TM run on YCu4Al2 in I4/mmm finished: calculated E_gap = 0.00 eV
HSE06 run on pyrite-type O2Zn, +1% biaxial strain in the (110) plane finished: calculated E_gap = 4.38 eV; vs experimental value: O2Zn (Pa-3): band gap 4.6 eV (nanostructure, optical absorption)
M06-SX run on AlGaIn2N4 in No. 156 finished: calculated E_gap = 1.82 eV
DSH run on O3SnSr in No. 12 finished: calculated E_gap = 5.39 eV; vs experimental value: O3SnSr (orthorhombic perovskite, Pnma): band gap 4.27 eV (indirect)
SOGGA11-X run on orthorhombic InO4V, +0.75% shear strain between [010] and [001] finished: calculated E_gap = 6.99 eV
SCAN+rVV10 run on Al5AsGaP5 in No. 8, +2% biaxial strain in the (001) plane, other dimensions held finished: calculated E_gap = 1.76 eV
HSE06 run on AlLa in No. 194 finished: calculated E_gap = 0.00 eV; vs experimental value: AlLa (Cmcm): band gap 0 eV (a metal, no gap)
HSEsol run on hexagonal SeZn, +1% uniaxial strain along [1-100] finished: calculated E_gap = 2.28 eV; vs experimental value: unstrained SeZn (wurtzite, P63mc): band gap 2.8 eV (0 K, direct)
HSE06 run on AgAu2Y3 in No. 123 finished: calculated E_gap = 0.00 eV
HSE06 run on CdZn3W4O16 in P2 finished: calculated E_gap = 4.41 eV
HSE06 run on GaPSSe3 in No. 1 finished: calculated E_gap = 2.67 eV
r2SCAN run on Ba2GeZn in No. 38, on the lattice of Ba2SnGe finished: calculated E_gap = 0.00 eV